DFT results

TiSiO₄ (space group No. 65), +1.6% biaxial strain in the (001) plane, other dimensions held | DFT (PBE) | computed smallest valence-to-conduction band gap at the same k-point 1.101 eV
Hg₂PBr (space group No. 156) | SCAN | density of states within about 0.2 eV of the Fermi energy 0.276 states/eV per atom | ⟨vF⟩ 6.447 10⁵ m/s
IrCdSr₃O₆ (space group No. 167), +0.8% biaxial strain in the (0001) plane | DFT-LDA | largest local spin magnetic moment μ_spin 0.321 Bohr magnetons | E_strained − E_unstrained 1.181 meV per atom | avg. in-plane stress (+ = tension) 1.764 GPa
B2 ScAl (space group Pm-3m), +2.4% biaxial strain in the (001) plane, other dimensions held | revPBE | density of states within about 0.2 eV of the Fermi energy 0.434 states/eV per atom | ⟨vF⟩ 4.543 10⁵ m/s
CuO (space group P63mc) | DFT (PBEsol) | density of states within about 0.2 eV of the Fermi energy 1.113 states/eV per atom | ⟨vF⟩ 2.293 10⁵ m/s
HfPbLa₂O₆ (space group No. 148), at 3 GPa | r2SCAN meta-GGA | average volume per atom 15.7 Å³ per atom
GaBNSb (space group No. 156) | r2SCAN+rVV10 | computed band gap 0.00 eV
ScOH (space group Fddd) | DFT (PBE) | G_Hill 56.47 GPa | VRH Young's modulus 147.0 GPa
h-WO₃ (space group No. 191) | DFT (PBE) | total energy with respect to the Im3̄ structure 2.75 meV per atom
In2Ga3P5 (space group C2), on the lattice of In2Ga3As5 | SevenNet-l3i5 (machine-learned potential) | bulk modulus K 38 GPa
Bi₂Mg₂Ca (space group No. 164), +1% biaxial strain in the (0001) plane | PBE+D3(BJ) | lowest optical phonon frequency at Γ (imaginary shown as negative) 61.17 1/cm
PtNbS₄ (space group No. 12) | vdW-DF2 | density of states within about 0.2 eV of the Fermi energy 0.628 states/eV per atom
HfSi₂C₃ (space group No. 156) | PET-MAD-S 1.6 (machine-learned potential) | E_f -0.18 eV atom⁻¹
Ge2N2O (space group Cmc21), -0.5% uniaxial strain along [001] | r2SCAN meta-GGA | hole effective mass (harmonic mean over directions) 1.445 m_0 | E_strained − E_unstrained 0.240 meV per atom | uniaxial stress (+ tensile, − compressive) -1.249 GPa
Li (space group Im-3m) | BLYP | density of states within about 0.2 eV of the Fermi energy 0.478 states/eV per atom | ⟨vF⟩ 8.318 10⁵ m/s | ħω_p (directional average) 6.776 eV | (ρλ)_avg over directions 9.242 10⁻¹⁶ Ω m² [experimental value: plasma energy 6.4 eV (Drude fit to optical data)]
Cr₄AlCuS₈ (space group No. 216) | DFT (PBE) (remark: doubtful) | density of states within about 0.4 eV of the Fermi energy 0.086 states/eV per atom | near-EF spin polarization 32.23 %
ordered Ge₀.₂₅Si₀.₇₅C (space group No. 156), -0.5% biaxial strain in the (0001) plane | PET-OMat-S (machine-learned potential) | average volume per atom 10.8 Å³ per atom
CoCu2 (space group Fm-3m) | DFT (PBEsol) | average volume per atom 13.4 Å³ per atom
RuZrSr₂O₆ (space group No. 123) | SevenNet-0 (machine-learned potential) | elastic modulus C44 53.99 GPa | Hill-averaged Poisson ratio 0.310 | isotropic aggregate VP 6.588 km/s | polycrystalline transverse sound velocity 3.457 km/s | Debye temperature derived from elastic moduli 480.8 K
B2 SiRu | r2SCAN+SOC | G_Hill 123.7 GPa | VRH Young's modulus 323.7 GPa | elastic modulus C11 554.8 GPa | elastic modulus C12 145.9 GPa | elastic modulus C44 87.24 GPa | Hill-averaged Poisson ratio 0.309
TaZrGe₂ (space group No. 166) | DFT (PBE) | basal-plane ρλ 15.32 10⁻¹⁶ Ω m² | c-axis resistivity–mean free path product 14.64 10⁻¹⁶ Ω m²
Cs2KLiCl4 (space group P4mm) | PET-OMat-S (machine-learned potential) | E_f -2.03 eV atom⁻¹
Cd5Hg3S7Se (space group R3m), +3% uniaxial strain along [0001] | Stillinger-Weber (force field) | E_strained − E_unstrained 6.677 meV per atom | uniaxial stress (+ tensile, − compressive) 2.838 GPa
Nb₂TaAsO₁₀ (space group No. 6) | DFT (PBE) (remark: doubtful: it relaxed to a cell whose proportions differ from the given one's by over 8%) | computed smallest valence-to-conduction band gap at the same k-point 2.046 eV